Simulation summary

Experimentally, AsF5 (P63/mmc) at ambient pressure has a volume of 15.42 Å³/atom (diffraction). We ran DFT-LDA on AsF5 in I4/m (at 1 GPa) and found that its average volume per atom is 11.0 Å3/atom. As measured, unstrained TiO2 (I41/amd) has a volume of 11.35 Å³/atom (298 K, diffraction). When anatase TiO2 in I41/amd (-2.25% uniaxial strain along [001]) is calculated with rev-vdW-DF2, the average volume per atom is 11.4 Å3/atom. When AgTe2Se in I4/mmm (-1.5% uniaxial strain along [001]) is calculated with WC, the average volume per atom is 25.4 Å3/atom. We ran GGA-PBEsol on KNaH2O2 in Pm and found that its average volume per atom is 13.2 Å3/atom. We ran CHGNet 0.3.0 (machine-learned potential) on MnFeNiO4 in Imma (at 5 GPa) and found that its average volume per atom is 10.5 Å3/atom. We ran GGA-PBE on La2NiZnSe6 in R-3 and found that its average volume per atom is 23.0 Å3/atom. We ran GFN1-xTB (tight binding) on GeSi3 in R3m (+3% biaxial strain in the (0001) plane) and found that its average volume per atom is 23.5 Å3/atom. We ran GGA-PBEsol on GaY2BSb4 in Pm and found that its average volume per atom is 26.2 Å3/atom. We ran GGA-PBEsol on PbSnSTe in R3m (+1.2% biaxial strain in the (0001) plane) and found that its average volume per atom is 28.5 Å3/atom. When In2Ga2N3As in Pm (+1.5% uniaxial strain along [100]) is calculated with GFN1-xTB (tight binding), the average volume per atom is 17.1 Å3/atom. When Y2InGaS6 in P-6m2 is calculated with GGA-PBEsol, the average volume per atom is 23.2 Å3/atom. When ZnSn2CuO4 in P4mm is calculated with SevenNet-l3i5 (machine-learned potential), the average volume per atom is 16.2 Å3/atom. In experiments on unstrained MgTe (P63mc), the volume is 32.42 Å³/atom (diffraction). We ran GGA-PBEsol on wurtzite MgTe in P63mc (+1% biaxial strain in the (0001) plane) and found that its average volume per atom is 34.3 Å3/atom. We ran r²SCAN on Ag5CuSn2 in Pm (+2.4% biaxial strain in the (001) plane) and found that its average volume per atom is 18.4 Å3/atom. When Nb3N5 in Cmcm is calculated with GGA-PBE, the average volume per atom is 13.0 Å3/atom. We ran GGA-PBEsol on Heusler Co2MnGa and found that its average volume per atom is 11.2 Å3/atom.